Simulation summary

At the r2SCAN level, Zn7Sr2 [R-3m] shows a r2SCAN square-wire resistivity ρ (w = 8 nm, T = 300 K, any SOC correction included) of 47.4 μΩ·cm, a r2SCAN Drude scattering time τ of electrons at 300 K, including any SOC correction of 6.4 fs, a phonon-limited resistivity at 77 K from the Ziman formula (r2SCAN, including any spin-orbit correction) of 8.64 μΩ·cm, a bare plasma frequency from the r2SCAN functional, after any correction for spin-orbit effects of 4.26 eV, a phonon-limited TCR at 300 K (r2SCAN, including any SOC correction) of 0.345 % per K and a ratio of the resistivity along the least conductive direction to that along the most conductive of 2.05.
According to HSE06, KLiZn3O4 [Cm] (temperature: 300) has a κL along the highest-κL direction (BTE, HSE06, 300 K) of 5.18 W/(m·K), an average isotopically pure lattice thermal conductivity at 300 K (BTE, HSE06) of 3.90 W/(m·K), a relative contribution of four-phonon processes to the scattering of heat-carrying modes at 300 K, from the Boltzmann transport equation with HSE06 of 12.0 %, a phonon mean free path at 50% cumulative lattice thermal conductivity at 300 K (BTE, HSE06) of 26.7 nm, an a-axis lattice thermal conductivity at 300 K (BTE, HSE06) of 3.52 W/(m·K) and a κL along b at 300 K (BTE, HSE06) of 5.18 W/(m·K).
At the HSE06 level, InBiO4 [P21/c] (temperature: 300) shows a κL along the highest-κL direction (BTE, HSE06, 300 K) of 20.36 W/(m·K), an average isotopically pure lattice thermal conductivity at 300 K (BTE, HSE06) of 16.75 W/(m·K), a relative contribution of four-phonon processes to the scattering of heat-carrying modes at 300 K, from the Boltzmann transport equation with HSE06 of 5.3 %, a phonon mean free path at 50% cumulative lattice thermal conductivity at 300 K (BTE, HSE06) of 53.3 nm, an a-axis lattice thermal conductivity at 300 K (BTE, HSE06) of 15.62 W/(m·K) and a κL along b at 300 K (BTE, HSE06) of 14.99 W/(m·K).
At the Meep, on r²SCAN level, Bi3Pd12Y [P4/mmm] shows an extinction ratio of the wire grid at 365 nm of 25.7 dB and a transmittance of the wire-grid polariser at a wavelength of 365 nm of 67 %.
According to r2SCAN, CaGe2 [P63mc] has an average volume per atom of 23.4 Å^3/atom.
According to HSE06, Pd2KO3 [R-3m] has an average volume per atom of 16.5 Å^3/atom. As measured, it has a volume of 16.66 Å³/atom (293 K, diffraction).
At the r2SCAN level, a (111)-oriented surface of Bi2In3K3 [Cmcm] shows a workfunction of 2.62 eV.
At the Boltzmann transport with scattering in proportion to the density of states (r²SCAN's bands fitted to HSE06's, with spin-orbit coupling) level, Cu2CdSiTe2Se2 [Fmm2] (temperature: 600, bands: hse06, doping: 19) shows a thermopower at n = 10¹⁹ cm⁻³ and T = 600 K with a scattering rate proportional to the density of states of -165 μV K⁻¹ and a p-type Seebeck coefficient S (10¹⁹ cm⁻³, 600 K, DOS-proportional scattering) of 243 μV K⁻¹.
According to r2SCAN, AgMg4Ba [Pmma] has a theoretical density of 3.41 g/cc, an energy relative to the most stable decomposition products of 26 meV atom⁻¹, an E_coh per atom of 2.08 eV/atom and a N(EF) of 0.66 per eV per atom.
At the r²SCAN+rVV10 level, AlNi6Te2 [I4mm] shows a theoretical density of 8.27 g/cc, an energy relative to the most stable decomposition products of 41 meV atom⁻¹, an E_coh per atom of 4.51 eV/atom and a N(EF) of 0.50 per eV per atom.
At the r2SCAN level, Ta2Zn3O8 [C2/c] shows an average volume per atom of 12.2 Å^3/atom. In the lab, Ta2Zn3O8 (C2/c) shows a volume of 12.26 Å³/atom (diffraction).
According to phonons at Γ and the response to a field (r²SCAN+rVV10), SnBaS3 [Pnma] has a static relative permittivity supplied to AMSET of 15.7 and an effective phonon energy for polar optical scattering of 31 meV.
According to r2SCAN, Ni3Sn7 [Im-3m] has a bulk elastic modulus of 84 GPa.
According to r²SCAN+rVV10, cubic ZrOS has a ΔHf of -2.84 eV/atom.
At the r²SCAN with the gap of HSE06, with independent particles level, TiHf2O6 [P42/mnm] shows an optical constant k of the film at 193 nm of 0.74 and an index of refraction of the film at 193 nm of 2.10.
At the r2SCAN level, Co3Al2B2 [P2/m] shows a bandwidth of hyperbolic dispersion of 0.00 eV, a CIELAB chroma of 2, a L* value of 72, an a* (redness/greenness) of 1, a b* value of 2 and a minimum plasma energy over polarizations of 2.39 eV.